Crystal & Symmetry & System & Theory & Remark & Result & measured \\
\hline
tetragonal sodium carbide (NaC) & I4_1/acd, tetragonal & - & PBE & - & computed smallest direct gap 3.512 eV & - \\
hexagonal lanthanum zinc germanide (La2Zn6Ge3) & P-62m, hexagonal & - & vdW-DF2 & - & density of states within about 0.4 eV of the Fermi level 0.265 states/eV per atom & - \\
rhombohedral Sc4IrCuZn2 intermetallic & R-3m, rhombohedral & zirconium substituting for scandium (next to 1 Cu, 3 Ir and 4 Zn), 1 in 16 & optB88-vdW & doubtful: the average over energy may be far from the value at the Fermi level itself, and can even change the other way & density of states within about 0.4 eV of the Fermi level 0.681 states/eV per atom & - \\
ZrPtS2Se2 & Pm & sheet, 2 layers & PBE+D3(BJ) & doubtful & ionization energy 5.44 eV & - \\
WAlBi & I4mm & - & PBE & - & density of states within about 0.4 eV of the Fermi level 0.356 states/eV per atom & - \\
orthorhombic TaWMo2 intermetallic & Cmm2, orthorhombic & (0 1 0) surface, 6.8 Å film & SevenNet-0 (machine-learned potential) & - & surface energy 2.85 J/m2 & - \\
trigonal NbMo2CN2 (11-20) & P3m1, trigonal & 4.4 Å film & PET-OMAD-S (machine-learned potential) & - & surface energy 2.82 J/m2 & - \\
HfVH4 & R-3m & - & PBE & - & spin polarisation near the Fermi level 8.72 % & - \\
orthorhombic ZrGeO4 (0 1 0) & Cmmm, orthorhombic & 13.5 Å film & HSE06@PBE & - & computed smallest direct gap 3.011 eV & - \\
TaW2N3 & P-62m & (10-10) surface, 12.9 Å film & PBEsol & - & surface energy 2.28 J/m2 & - \\
Janus PtSSe & - & two-dimensional structure, 2 layers & PBE & - & computed smallest direct gap 0.900 eV & - \\
monoclinic tin beryllium sulfide (SnBeS2) & Cm, monoclinic & two-dimensional structure, 3 layers & HSE06@PBE & - & computed smallest direct gap 3.012 eV & - \\
tetragonal Ga2S2Te & I4_1md, tetragonal & neutral interstitial lithium atom, 30-atom cell, from the pure elements & PET-OMat-S (machine-learned potential) & - & formation energy -1.26 eV & - \\
cubic tantalum carbide (TaC) & F-43m, cubic & - & r2SCAN & - & volume 13.9 Å³/atom & TaC (Fm-3m): volume = 11.04 Å³/atom (diffraction) \\
AlTaO4 & P2/c & (001) surface, 4.9 Å film & PBEsol & - & mean distance to the nearest neighbour 1.833 Å; distance between the film's outermost nuclei 4.047 Å; shortest distance between two atoms 1.814 Å & - \\
monoclinic MgSiO3 & C2/m, monoclinic & - & r²SCAN+D3(BJ) & doubtful: it includes the strain energy of another functional's geometry & formation energy -2.92 eV/atom & MgSiO3 (enstatite, Pbca): formation enthalpy = -1550 kJ/mol (298 K) \\
orthorhombic TiAl intermetallic & Pmmm, orthorhombic & (1 1 0) surface, 9.5 Å film & LDA & doubtful: it includes the strain energy of another functional's geometry & surface energy 1.66 J/m2 & - \\
cubic Li2S & - & - & PBE & - & lattice constant a 5.701 Å; density 1.647 g/cm³; mean distance to the nearest neighbour 2.468 Å; mean distance from S to its 8 nearest neighbours 2.468 Å & a = 5.719 Å (fluorite), density = 1.7 g/cm³ \\
fct FePt (1 1 0) & - & 11.4 Å film & PBE & - & net magnetic moment 1.65 μB/atom & - \\
CuPt-ordered InAlP2 & R3m & (11-20) surface, 8.1 Å film & PBE & - & surface energy 0.67 J/m2 & - \\
6R-TaS2 & R3m & neutral S vacancy (site 1 of 4), 24-atom cell, Ta-rich & r²SCAN+rVV10 & - & formation energy 1.69 eV & - \\
trigonal cadmium mercury telluride (CdHgTe2) & P3m1, trigonal & (11-20) surface, 6.9 Å film & LDA & doubtful: it includes the strain energy of another functional's geometry & surface energy 0.28 J/m2 & - \\
rhombohedral Zn2SSe (11-20) & R3m, rhombohedral & 5.8 Å film & PBEsol & - & ionization energy 5.82 eV & - \\
InGaO3 & Cm & - & PBEsol & - & formation energy -1.73 eV/atom & - \\